| Crystal | Symmetry | System | experimental value | Functional | Remark | Result |
|---|---|---|---|---|---|---|
| GeSi3 | R-3 | - | - | GGA-PBE | - | electronic density of states near the Fermi level (within about 0.4 eV) 0.138 states/eV per atom |
| TiSi2C3 | P6_3mc | substitutional N impurity at the C site (next to 4 Si), x_N = 16.7% | - | GGA-PBEsol | doubtful | computed width of the largest electronic gap close to E_F 0.513 eV |
| TaWS4 | P-3m1 | - | - | LDA | - | electronic density of states near the Fermi level (within about 0.4 eV) 0.326 states/eV per atom |
| intermetallic Li2Mg | Cmcm | substitutional Cd impurity at the Mg site, 1 out of 12 | - | GGA-PBE | - | electronic density of states near the Fermi level (within about 0.4 eV) 0.478 states/eV per atom |
| bct tin | I4/mmm | - | - | r²SCAN | - | electronic density of states near the Fermi level (within about 0.4 eV) 0.507 states/eV per atom; c11 59.78 GPa; c12 51.54 GPa; c13 51.88 GPa; c33 40.22 GPa; c44 8.71 GPa |
| Cs4BiNbBr3Cl9 | Cm | - | - | GGA-PBE | doubtful | conduction-band effective mass 4.78 m_e |
| MnP-type chromium phosphide (010) surface | - | 4.5 Å slab | - | GGA-PBEsol | doubtful | electronic density of states near the Fermi level (within about 0.2 eV) 1.032 states/eV per atom |
| sodium iodide (110) surface | Fm-3m | 11.3 Å slab | bulk NaI (rock salt, Fm-3m): band gap 5.9 eV (mostly low-temperature values) | vdW-DF-cx | - | computed E_g^dir 3.079 eV |
| TiSiO4 | I41md | V substituting for Ti, 25% V | - | GGA-PBE | - | net spin magnetisation per cell 1 Bohr magnetons |
| Sn3CuO4 | P4mm | - | - | r²SCAN | doubtful | electronic density of states near the Fermi level (within about 0.4 eV) 0.180 states/eV per atom |
| intermetallic FePtNi2 (11-20) surface | P-6m2 | 7.9 Å slab | - | GGA-PBE | - | average distance from each atom to its closest neighbor 2.470 Å; film thickness (nucleus to nucleus) 6.790 Å; smallest interatomic separation 2.412 Å |
| La6In2CO | P4/mmm | - | - | RPBE | doubtful: it includes the strain energy of another functional's geometry | ΔH_f -0.9 eV per atom |
| Ti2NbCN2 (001) surface | Immm | 4.6 Å slab | - | GGA-PBE | - | E_vac − E_F 3.1 eV |
| monoclinic NbTe2 | C2/m | (010) surface, 5.4 Å film | - | GGA-PBE | - | average distance from each atom to its closest neighbor 2.692 Å; film thickness (nucleus to nucleus) 4.298 Å; smallest interatomic separation 2.598 Å |
| MgSnN2 | P3m1 | - | MgSnN2 (alloy, Fm-3m): band gap 2.3 eV | HSE | - | computed energy band gap 0.7 eV |
| IrPt | Pmmn | Cu substituting for Pt, 1 in 16 | - | GGA-PBEsol | - | electronic density of states near the Fermi level (within about 0.4 eV) 1.133 states/eV per atom |
| intermetallic LiCrRu2 | Fm-3m | - | - | r²SCAN | - | electronic density of states near the Fermi level (within about 0.4 eV) 0.719 states/eV per atom |
| alpha-lead(II) oxide | P4/nmm | 2D sheet, 4-layer stack | - | LDA | - | cleaving energy 0.3 J m-2 |
| lanthanum lutetium tantalum oxide LaLuTa2O8 | C2 | substitutional Nb impurity at the Ta site (site 1 of 2), 1 out of 4 | - | SevenNet-0 (machine-learned potential) | - | ΔE_sub 1.0 eV |
| tantalum pentoxide (100) surface | Cmmm | 7.7 Å slab | Ta2O5 (phase not stated): band gap 4.0 eV (n-type) | HSE06@PBE | - | computed energy band gap 4.4 eV |
| indium gallium scandium antimonide InGaScSb3 | I4mm | substitutional Hg impurity at the In site, 1 out of 5 | - | r²SCAN | - | electronic density of states near the Fermi level (within about 0.4 eV) 0.426 states/eV per atom |
| ScAlB2N4 | P3m1 | - | - | PET-MAD-S 1.6 (machine-learned potential) | doubtful: the cell and its end members may not have kept one structure | formation energy referenced to the P3m1 phases of AlBN2 and ScBN2 40.89 meV/atom |
| iridium ruthenium selenide IrRuSe4 | P2_1/c | - | - | SCAN | - | computed energy band gap 0.0 eV |
| indium gallium aluminum phosphide In2GaAl2P5 | R3m | (11-20) slab, 8.0 Å slab | - | GGA-PBEsol | - | E_vac − E_VBM 5.5 eV |
| intermetallic YTh | P4/mmm | - | - | TPSS | doubtful | ΔH_mix from the Fm-3m end members Th and Y 23.82 meV/atom |
| magnesium tin oxide MgSn3O4 | Pmm2 | - | - | MACE-MPA-0+D3(BJ) (machine-learned potential) | without LO-TO splitting | highest-frequency Γ mode without LO–TO splitting 591 cm^-1 |
| LiCoAs | P4/nmm | (001) surface, 12.1 Å film | - | LDA | - | electronic density of states near the Fermi level (within about 0.2 eV) 0.756 states/eV per atom |
| cobalt ditelluride (010) surface | Pnnm | 12.4 Å slab | - | GGA-PBEsol | - | average distance from each atom to its closest neighbor 2.475 Å; film thickness (nucleus to nucleus) 11.20 Å; smallest interatomic separation 2.392 Å |
| TiVCN (110) surface | P4/mmm | 4.1 Å slab | - | GGA-PBEsol | - | computed energy band gap 0.0 eV |
| TiGeO4 | C2/c | substitutional Nb impurity at the Ti site, 1 out of 4 | - | GGA-PBEsol | doubtful: it relaxed to a cell whose proportions differ from the given one's by over 8% | net spin magnetisation per cell 1 Bohr magnetons; largest local magnetic moment (spin contribution) 0.232 Bohr magnetons |
| 3R-LaCuO2 | - | substitutional P impurity at the O site, 1 out of 16 | - | r²SCAN | - | net spin magnetisation per cell 1 Bohr magnetons; largest local magnetic moment (spin contribution) 0.211 Bohr magnetons |
| SnCd2Se2Te | P3m1 | (11-20) surface, 8.4 Å film | - | GGA-PBEsol | - | average distance from each atom to its closest neighbor 2.699 Å; film thickness (nucleus to nucleus) 7.342 Å; smallest interatomic separation 2.608 Å |